DFT results

GGA-PBEsol gives a PtPdSi<sub>2</sub>(100) slab [Pmn2<sub>1</sub>] (5.3 Å thick) an E<sub>vac</sub> − E<sub>F</sub> of 4.8 eV.
rev-vdW-DF2 predicts that a nanosheet of 4Hb-tantalum diselenide [P6<sub>3</sub>/mmc] (1-layer-thick film) has a ΔH<sub>f</sub> of -0.7 eV atom⁻¹.
optB88-vdW gives HfZrMo<sub>4</sub> [F-43m] a density of states within about 0.4 eV of the Fermi energy of 0.614 states/eV per atom.
Measurements on Sr2ZnWO6 (P21/c) find a = 5.632 Å (powder XRD, on the paper's own axes). DFT-LDA gives strontium zinc tungstate (Sr<sub>2</sub>ZnWO<sub>6</sub>) [P2<sub>1</sub>/c] a unit-cell edge length a of 5.561 Å, a unit cell dimension b of 5.548 Å, a lattice constant c of 9.599 Å, a volumetric mass density of 7.156 g cm⁻³, a mean nearest-neighbour (NN) spacing of 2.043 Å and a conventional unit cell angle β of 125.4 deg.